{"formula": "intermetallic CaLaIrZn", "sg": "Amm2, orthorhombic", "xc": "r2SCAN", "formation energy [eV per atom]": -0.5}
{"formula": "TaNi5", "sg": "Cmmm", "case": "-2.25% biaxial strain in the (001) plane", "xc": "HSE06", "computed band gap [eV]": 0.0}
{"formula": "K₂Na₂GeO₄", "sg": "C2/m, monoclinic", "case": "on the lattice of K2Na2SnO4", "xc": "r²SCAN+D3(BJ)", "remark": "without LO-TO splitting", "highest zone-center phonon frequency [cm⁻¹]": 518}
{"formula": "intermetallic BaCdCu₂Zn", "sg": "I4̄m2, tetragonal", "xc": "SevenNet-l3i5 (machine-learned potential)", "lowest optical phonon at the zone centre (negative if imaginary) [cm⁻¹]": 71.40}
{"formula": "cesium lead bismuth chloride (CsPbBiCl₆)", "sg": "P312, trigonal", "xc": "HISS", "computed band gap [eV]": 4.8}
{"formula": "Hg₃Se₂Te", "sg": "P3m1, trigonal", "xc": "PBEsol+U+D4", "remark": "without LO-TO splitting", "highest zone-center phonon frequency [cm⁻¹]": 176}
{"formula": "TiNbRu2", "sg": "Cmcm", "xc": "PET-OMat-S (machine-learned potential)", "shear modulus (Hill average) [GPa]": 66.07, "Young's modulus (Hill average) [GPa]": 179.8, "Poisson's ratio (Hill average)": 0.361, "longitudinal speed of sound in a polycrystal [km/s]": 5.722, "transverse speed of sound in a polycrystal [km/s]": 2.672, "elastic Debye temperature [K]": 360.1}
{"formula": "Ga2Al3P2Bi3", "sg": "R3m", "xc": "PBEsol", "shear modulus (Hill average) [GPa]": 25.87, "Young's modulus (Hill average) [GPa]": 66.88, "elastic constant C11 [GPa]": 91.07, "elastic constant C12 [GPa]": 39.90, "elastic constant C13 [GPa]": 28.73, "elastic constant C33 [GPa]": 107.1}
{"formula": "tantalum molybdenum carbide (TaMo₂C)", "sg": "P6₃/mmc, hexagonal", "xc": "optB88-vdW", "remark": "doubtful: it includes the strain energy of another functional's geometry", "formation energy [eV per atom]": 0.0}
{"formula": "Ga₃PAs₂", "sg": "P3m1, trigonal", "case": "+1% uniaxial strain along [0001]", "xc": "RS-DDH", "computed smallest direct gap [eV]": 1.286}
{"formula": "LiHg₂TlSe₂S₂", "sg": "C2, monoclinic", "xc": "PET-MAD-S 1.6 (machine-learned potential)", "volume [Å³ per atom]": 27}
{"formula": "barium calcium gold phosphide (BaCaAu₂P₂)", "sg": "P3̄m1, trigonal", "xc": "PBEsol", "lowest optical phonon at the zone centre (negative if imaginary) [cm⁻¹]": 59.11}
{"formula": "ZnLaSn", "sg": "I4/mmm", "case": "on the lattice of MgLaSn", "xc": "SCAN", "computed band gap [eV]": 0.0}
{"formula": "barium gallium vanadium oxide (Ba₂GaVO₆)", "sg": "Fm3̄m, cubic", "xc": "PBEsol", "remark": "doubtful", "hole mass (harmonic mean over directions) [m_e]": 1.330}
{"formula": "AlB2-type ZrB2", "sg": "P6/mmm", "xc": "r²SCAN+D3(BJ)-ATM", "volume [Å³ per atom]": 10, "expt.": "volume 10.18 Å³/atom (diffraction)"}
{"formula": "LiHF", "sg": "C2/m, monoclinic", "xc": "PBEsol", "density [g/cm³]": 1.748, "mean distance to the nearest neighbour [Å]": 1.547, "lattice constant a [Å]": 3.881, "lattice constant b [Å]": 3.899, "mean distance from the Li site to its 5 nearest neighbours [Å]": 1.960}
{"formula": "sodium cadmium gallium oxide (NaCd₂GaO₄)", "sg": "I4̄2m, tetragonal", "xc": "r2SCAN", "formation energy [eV per atom]": -1.6}
{"formula": "CuGePS", "sg": "R3m, rhombohedral", "case": "+2.25% shear strain between [1-100] and [11-20]", "xc": "r2SCAN", "mean distance to the nearest neighbour [Å]": 2.216, "shortest distance from Cu to its first shell of neighbours [Å]": 2.220, "longest distance from Cu to its first shell of neighbours [Å]": 2.285}
{"formula": "magnesium sulfide (MgS₂)", "sg": "Pa3̄, cubic", "xc": "BLYP", "volume [Å³ per atom]": 20}
{"formula": "Mg4S2SeTe", "sg": "R3m", "xc": "HSE06", "mean electron effective mass [electron masses]": 0.24}
{"formula": "intermetallic RuPt₂Li", "sg": "P4/mmm, tetragonal", "xc": "WC", "density of states within about 0.2 eV of the Fermi level [states/eV per atom]": 0.931, "mean Fermi velocity [10⁵ m/s]": 3.814}
{"formula": "titanium molybdenum nitride (Ti₃MoN₂)", "sg": "Imm2, orthorhombic", "xc": "PBEsol", "formation energy [eV per atom]": -1.2}
{"formula": "akimotoite (magnesium metasilicate)", "xc": "PBEsol", "remark": "without LO-TO splitting", "highest zone-center phonon frequency [cm⁻¹]": 776, "expt.": "highest zone-centre phonon 802 cm⁻¹ (powder, 293 K, Raman spectroscopy)"}
{"formula": "intermetallic Mo₄Pt₃Ir", "sg": "Cmm2, orthorhombic", "xc": "rev-vdW-DF2", "remark": "doubtful: it includes the strain energy of another functional's geometry", "formation energy [eV per atom]": -0.4}